Calculated properties

Ga2AlAs3 (gallium aluminum arsenide) in P3m1 by PBE+D3(BJ) -> calculated band gap 0.6 eV
Ge3Si3N8 in C2, +2% biaxial strain in the (010) plane, other dimensions held by HSE06@PBE -> calculated band gap 3.7 eV
TiSi2O6 in C222 by HSEsol -> calculated band gap 5.9 eV
Ta2SiS2, 2D sheet by GGA-PBE -> calculated band gap 0.0 eV
NbMoSe3S in P3m1, +3% biaxial strain in the (0001) plane by DFT-LDA -> calculated band gap 0.0 eV
CsCl-type ruthenium monosilicide, (110) in-plane biaxial strain of +3%, no out-of-plane cell relaxation by r²SCAN -> calculated band gap 0.0 eV [measured: unstrained RuSi (P213): band gap 0.26 eV (electrical transport)]
ordered AlP0.75Sb0.25 in Cm, applied [010]–[001] shear of +1.2% by LAK -> calculated band gap 1.3 eV
B2NSb in P-3m1 by rVV10 -> calculated band gap 0.0 eV